Compound, Symmetry, System, Functional, Theoretical band gap [eV], expt.
Ta₄BaC₆, P4/mmm, keeping the BaTa₄O₆ lattice, r2SCAN, 0.00, -
InSiTe₃, P-31m, (0001) plane strained biaxially by +1%, HSE06+D3, 1.04, -
HfSrS₃, R-3, -, HSE06, 3.39, -
MoPt2-type Pt₂V, -, -, HISS, 0.00, -
SnCo₂Ni₅, I4/mmm, under 10 GPa, HSE06, 0.00, -
ordered PbTe₀.₂Se₀.₈, C2/m, under 3 GPa, SOGGA, 0.00, -
ZrSn2S6, P-31c, -, rev-vdW-DF2, 0.35, -
Pt₆Ti₂B, Fm-3m, -, TPSS, 0.00, -
Co6Mg3Al2Si, Immm, at 4.5 GPa, PBEsol, 0.00, -
Pt₂RhRu₅, P3m1, +0.75% [11-20] uniaxial strain, optB88-vdW, 0.00, -
β-SnSe, Cmcm, -, rev-vdW-DF2, 0.22, SnSe (orthorhombic distorted rocksalt): band gap = 0.9 eV
IrZnCsCl₆, P312, -, PBEsol, 2.22, -
paratellurite (TeO₂), -, -, HSE06, 4.15, "band gap = 3.69 eV (powder, 295 K, diffuse reflectance)"
CdZnSSe, R3m, +1.12% shear strain between [1-100] and [0001], HSE06, 1.80, "Cd0.5Zn0.5S0.5Se0.5 (wurtzite, P63mc): band gap = 2.43 eV (film, 300 K, optical transmission)"
AlAu₆La₂, P-3m1, +0.8% [0001] uniaxial strain, HSE06, 0.00, -
ordered CoSi₀.₅Ge₀.₅, P2₁, keeping the Ru₂SiGe lattice, HISS, 0.00, -
C₂H₃P, Cmc2₁, -, HSE06+D3, 4.68, -
Hf2NbSe6, C2/m, on the lattice of Hf2VSe6, r2SCAN+D3(BJ), 0.00, -
SnPd₄Ag, F-43m, keeping the AgCu₄Sn lattice, PBEsol, 0.00, -
CdSn2ZnO4, Imm2, -, HSE06+D3, 1.51, -
Ti₃VS₄Te₄, P3m1, keeping the VSn₃S₄Te₄ lattice, PBEsol+DMFT, 0.00, -
Al₂CuAgS₄, I-42m, under 5 GPa, SOGGA, 1.54, -
Zr4IrRh3As4, P-43m, -, HSE06, 1.68, -
ordered MgNi₅As₁.₅P₀.₅, C2, -, SCAN+rVV10, 0.00, -
Zr2Re2STe7, P3m1, -, HSE06, 0.00, -
ZnBeSi₂P₄, C2, -, HSE06, 1.99, -
PtBaTeS₆, P312, -, rMGGAC, 1.12, -
Ga₂Fe₂O₅, P-3m1, ferromagnetic (11-20) sheets with alternating magnetization, r2SCAN+rVV10, 0.00, -
In3GaN4, R-3m, at 5 GPa, SCAN0, 2.58, -
HfZrSi2C4, P3m1, -, HLE17, 1.24, -
In₃AsS₃, Cm, (010) plane strained biaxially by -2.25%, HSE06, 1.40, -
Rb₂SeBr₆, Fm-3m, keeping the Rb₂SeCl₆ lattice, HSE06, 2.28, -